Compound & Symmetry & System & Method & Remark & Result & measured \\
\hline
CdCl2 & R-3m & sheet, 2 layers & PBEsol+D3(BJ) & - & calculated band gap E$_{g}$ 3.61 eV & bulk CdCl2 (R-3m): band gap = 6.4 eV (single crystal, near-normal-incidence reflectance) \\
PdPt3S4 & Fmmm & - & r2SCAN+rVV10 & - & heat of formation -0.55 eV per atom & - \\
FeCo & Cmmm & (0 1 0) surface, 16.2 Å thick & PBE & - & magnetic moment 2.21 μB per atom & - \\
C & - & F substituting for C in a sheet, 1 in 32 & PBEsol & - & a 2.458 Å; height difference Δz between the highest and lowest atoms 1.995 Å; average bond length at the dopant site (3 nearest neighbors) 2.025 Å; areal strain based on area per atom -2.202 % & - \\
Sn$_{2}$GeSSe$_{5}$ & - & sheet & PBEsol & doubtful & electron affinity 5.48 eV & - \\
ScInN$_{2}$ & R$\bar{3}$m & - & LDA & doubtful: it includes the strain energy of another functional's geometry & heat of formation -1.34 eV per atom & - \\
In$_{3}$Ga$_{3}$S$_{3}$TeSe$_{2}$ & - & sheet & HSE06 & - & calculated band gap E$_{g}$ 2.91 eV & - \\
hafnium(IV) silicate (HfSiO$_{4}$) & F$\bar{4}$3m & (1 1 0) surface, 11.6 Å thick & vdW-DF-cx & - & IP 5.28 eV & - \\
CdZnSeTe & R3m & - & GLLB-SC & - & calculated band gap E$_{g}$ 1.28 eV & - \\
Sc$_{5}$GaN$_{6}$ & P$\bar{3}$m1 & Ti$_{\mathrm{Sc}}$ defect (site 3 of 3), substitution level 1/20 & PBEsol & doubtful & ΔE$_{sub}$ -0.01 eV & - \\
NaLiSn$_{4}$As$_{4}$ & P$\bar{1}$ & - & PBE & - & DOS within ~0.4 eV of E$_{F}$ 0.299 states/eV per atom & - \\
Na3Cl2I & P-3m1 & - & PBE & - & electron effective mass m* 0.37 m₀ & - \\
ThCr2Si2-type BaPd2As2 & I4/mmm & neutral As vacancy, 25-atom cell, from the pure elements & r2SCAN & - & formation energy E$_{f}$ 0.85 eV & - \\
lithium zinc nitride (LiZnN) & F$\bar{4}$3m & (1 1 0) surface, 6.9 Å thick & PBEsol & - & IP 2.90 eV & - \\
NbSnS2Se2 & P2/m & sheet, 2 layers & LDA & doubtful: the cells may differ in a second way, such as a distortion that only some of them made, so their differences needn't come from the stated change & cleaving energy 0.32 J/m^2 & - \\
SbAs3Ta4O16 & P2 & - & PBE & - & heat of formation -2.14 eV per atom & - \\
titanium monosulphide (TiS) & P$\bar{6}$m2 & (11$\bar{2}$0) surface, 9.7 Å thick & PBE & - & DOS within ~0.2 eV of E$_{F}$ 0.867 states/eV per atom & - \\
CsRbF$_{2}$ & R$\bar{3}$m & (11$\bar{2}$0) surface, 4.2 Å thick & WC & doubtful: it includes the strain energy of another functional's geometry & surface formation energy 0.20 J/m^2 & - \\
hcp hafnium metal & P6$_{3}$/mmc & (10$\bar{1}$0) surface, 8.2 Å thick & r2SCAN & doubtful: it includes the strain energy of another functional's geometry & surface formation energy 2.08 J/m^2 & - \\
MgCdZnO$_{3}$ & P3m1 & (11$\bar{2}$0) surface, 9.3 Å thick & MACE-MPA-0 (machine-learned potential) & - & surface formation energy 1.26 J/m^2 & - \\
AgInGe$_{2}$O$_{6}$ & R$\bar{3}$ & (11$\bar{2}$0) surface, 7.8 Å thick & HSE06@PBE & - & electron affinity 5.16 eV & - \\
TiRe & - & (010) film, about 9 Å thick ({110} on the underlying cubic axes), with Al for the outermost Ti & PBE & - & DOS within ~0.2 eV of E$_{F}$ 0.734 states/eV per atom & - \\
Ti2CO2 & I-4m2 & sheet, 1 layer & GLLB-SC & - & hole effective mass m$_{h}$* harmonically averaged over directions 2.621 m₀ & - \\
Fe$_{3}$Sn & - & (0001) film, thickness: approx. 8 Å & PBE & - & work function Φ 4.52 eV & - \\